First-principles data

crystal	space group	case	theory	remark	result	measured
rhombohedral antimony	R-3m, #166	-	GGA-PBE	-	mean atomic volume 31.8 Å^3/atom	volume = 30.21 Å³/atom (299 K, diffraction)
Li<sub>2</sub>O<sub>6</sub>WZr	R3, #146	(0001) biaxial strain, ε = -4.5%	GGA-PBE	-	strain component in the direction normal to (0001) 3.042 %	-
S<sub>6</sub>Se<sub>2</sub>SnW<sub>3</sub>	Pm, #6	+3% (001) biaxial strain, out-of-plane dimension fixed	PBE+D3(BJ)	-	density of states N(E) averaged over approximately E<sub>F</sub> ± 0.4 eV 0.185 states/eV per atom; E(ε) − E(0) 22.48 meV atom⁻¹; avg. in-plane stress (+ = tension) 5.941 GPa	-
SnS2	Fd-3m	-	PBE+D3(BJ)	-	relative energy vs. the P63mc polymorph 4.25 meV atom⁻¹	-
BC<sub>2</sub>N	P222<sub>1</sub>, #17	-	MS2	-	calculated VBM–CBM gap 2.71 eV	BC2N (phase not stated): band gap = 2.0 eV
O<sub>6</sub>PbRu<sub>2</sub>Sr	Fm-3m, #225	at p = 3 GPa	GGA-PBEsol	doubtful: the k-mesh, or the interpolation on it, may be too coarse	total magnetic moment per atom 0.33 Bohr magnetons per atom	-
Al<sub>3</sub>GaO<sub>6</sub>	R3, #146	(0001) biaxial strain, ε = +2.4%	GGA-PBE	-	E(ε) − E(0) 15.64 meV atom⁻¹; avg. in-plane stress (+ = tension) 11.46 GPa	-
Pd3Ni3GeSi2	P-6	+1.5% biaxial strain in the (0001) plane	SevenNet-l3i5 (machine-learned potential)	-	mean atomic volume 13.2 Å^3/atom	-
AlGaPSb	I2<sub>1</sub>2<sub>1</sub>2<sub>1</sub>, #24	+1.8% shear deformation between [100] and [001]	GGA-PBE	-	average nearest-neighbor distance ⟨d<sub>NN</sub>⟩ 2.486 Å; shortest center-to-vertex distance in the P coordination polyhedron 2.431 Å; largest P–ligand distance in the first coordination shell 2.467 Å	-
NbO<sub>4</sub>Ru	I-4m2, #119	-	GGA-PBE	doubtful	spin polarization near the Fermi level -24.70 %; maximum local spin moment 0.236 Bohr magnetons	-
CaLaO<sub>4</sub>Sc	I4mm, #107	-	GGA-PBEsol	-	mean atomic volume 14.4 Å^3/atom	-
BiLi<sub>2</sub>NbO<sub>6</sub>	R-3, #148	-	GGA-PBE	doubtful	hole conductivity effective mass (directional harmonic mean) 2.267 mₑ	-